DFT results

In the lab, Li2Ca (Fd-3m) shows a = 8.856 Å (diffraction). At the DFT-r2SCAN level, Li$_{2}$Ca in Fd$\bar{3}$m shows a density of 1.049 g cm⁻³, a mean nearest-neighbor separation of 3.293 Å, a lattice constant a of 8.807 Å and a ⟨d$_{NN}$⟩ (Li site, 6-fold coordination) of 3.114 Å.
At the DFT-r2SCAN level, TiCs$_{2}$IBr$_{4}$Cl in I4mm shows a density of 4.023 g cm⁻³, a mean nearest-neighbor separation of 2.810 Å, a lattice constant a of 7.775 Å, a cell length c of 10.87 Å, a mean nearest-neighbor distance d$_{NN}$(Cl) of 2.325 Å and a mean nearest-neighbor distance d$_{NN}$(I) of 2.811 Å.
According to DFT-r2SCAN, KIF$_{6}$ in R$\bar{3}$ has a density of 3.723 g cm⁻³, a mean nearest-neighbor separation of 2.106 Å and a ⟨d$_{NN}$⟩ (I site, 6-fold coordination) of 1.998 Å.
At the DFT-PBEsol level, Sr4Li3AgAs4 in Imm2 shows a density of 4.629 g cm⁻³, a mean nearest-neighbor separation of 2.796 Å, a lattice constant a of 4.464 Å, a b of 16.21 Å, a cell length c of 7.721 Å and a Sr–neighbour distance averaged over the 12 closest atoms of 3.278 Å.
According to DFT-r2SCAN, GaZn$_{2}$Rh$_{4}$Ti in P4/mmm has a density of 10.10 g cm⁻³, a mean nearest-neighbor separation of 2.596 Å, a lattice constant a of 4.235 Å, a cell length c of 6.049 Å and a ⟨d$_{NN}$⟩ (Ga site, 8-fold coordination) of 2.590 Å.
At the DFT-r2SCAN level, InCu$_{3}$ in I4/mmm shows a density of 9.176 g cm⁻³, a mean nearest-neighbor separation of 2.670 Å, a lattice constant a of 3.884 Å, a cell length c of 7.328 Å and a ⟨d$_{NN}$⟩ (In site, 12-fold coordination) of 2.695 Å.
According to DFT-r2SCAN, GaBAsSb in Pmm2 has a density of 5.611 g cm⁻³, a mean nearest-neighbor separation of 2.292 Å, a lattice constant a of 3.810 Å, a b of 3.849 Å, a cell length c of 5.595 Å and a ⟨d$_{NN}$⟩ (B site, 4-fold coordination) of 2.265 Å.
At the DFT-r2SCAN level, MoNbV4 in F-43m shows a density of 7.433 g cm⁻³, a mean nearest-neighbor separation of 2.637 Å, a lattice constant a of 7.053 Å and a ⟨d$_{NN}$⟩ (Mo site, 16-fold coordination) of 2.957 Å.
According to DFT-PBEsol, WBa$_{2}$O$_{5}$ in C2/c has a density of 6.956 g cm⁻³, a mean nearest-neighbor separation of 2.082 Å, a lattice constant a of 11.69 Å, a b of 5.942 Å, a cell length c of 7.857 Å and a conventional unit cell angle β of 109.6 degrees.
According to DFT-r2SCAN, LaPdAsF in P4/nmm has a density of 7.693 g cm⁻³, a mean nearest-neighbor separation of 2.577 Å, a lattice constant a of 4.120 Å, a cell length c of 8.628 Å and a ⟨d$_{NN}$⟩ (Pd site, 4-fold coordination) of 2.558 Å.
At the DFT-r2SCAN level, Cs3HF2 in P-3m1 shows a density of 4.235 g cm⁻³, a mean nearest-neighbor separation of 3.039 Å, a lattice constant a of 4.316 Å, a cell length c of 10.64 Å and a ⟨d$_{NN}$⟩ (Cs site, 6-fold coordination) of 3.059 Å.
According to DFT-r2SCAN, BiCd$_{4}$ in P$\bar{3}$m1 has a density of 8.890 g cm⁻³, a mean nearest-neighbor separation of 3.081 Å, a lattice constant a of 3.401 Å, a cell length c of 12.28 Å and a ⟨d$_{NN}$⟩ (Cd site, 12-fold coordination) of 3.250 Å.
At the DFT-r2SCAN level, Rh$_{2}$Ru in P$\bar{3}$m1 shows a density of 12.44 g cm⁻³, a mean nearest-neighbor separation of 2.653 Å, a lattice constant a of 2.682 Å, a cell length c of 6.574 Å and a ⟨d$_{NN}$⟩ (Ru site, 12-fold coordination) of 2.668 Å.
According to DFT-r2SCAN, LaAuZn2Si in Imm2 has a density of 8.490 g cm⁻³, a mean nearest-neighbor separation of 2.644 Å, a lattice constant a of 4.268 Å, a b of 4.300 Å, a cell length c of 10.54 Å and a ⟨d$_{NN}$⟩ (Si site, 5-fold coordination) of 2.525 Å.
According to DFT-r2SCAN, Al$_{2}$La$_{6}$O in Fm$\bar{3}$m has a density of 5.799 g cm⁻³, a mean nearest-neighbor separation of 2.747 Å, a lattice constant a of 10.11 Å and a mean distance between the La site and its first-shell neighbors of 2.510 Å.
At the DFT-r2SCAN level, Cu$_{2}$Pt in I4/mmm shows a density of 13.99 g cm⁻³, a mean nearest-neighbor separation of 2.516 Å, a lattice constant a of 2.798 Å, a cell length c of 9.774 Å and a ⟨d$_{NN}$⟩ (Pt site, 14-fold coordination) of 2.746 Å.